DFT results

- Ta2NiS5 (Cmcm, no. 63): r2SCAN-L cell volume per atom 21 Å³ per atom
- scheelite-type PbWO4 (I41/a): DFT-PBE cell volume per atom 16 Å³ per atom; vs experiment: volume 15.04 Å³/atom (290 K, diffraction)
- H-phase Ti2AlC: vdW-DF2 cell volume per atom 15 Å³ per atom
- chalcopyrite CdGeP2 (I-42d): rev-vdW-DF2 cell volume per atom 23 Å³ per atom; vs experiment: volume 22.15 Å³/atom (diffraction)
- alpha-Sn: DFT-HSE06 cell volume per atom 35 Å³ per atom; vs experiment: volume 34.19 Å³/atom (diffraction)
- cubic CdF2: RPBE cell volume per atom 14 Å³ per atom; vs experiment: volume 13.03 Å³/atom (diffraction)
- LaTi2Al20 (Fd-3m): r2SCANh cell volume per atom 17 Å³ per atom; vs experiment: volume 17.52 Å³/atom (298 K, diffraction)
- TiOBr (Pmmn, no. 59): DFT-PBEsol cell volume per atom 18 Å³ per atom; vs experiment: volume 18.77 Å³/atom (diffraction)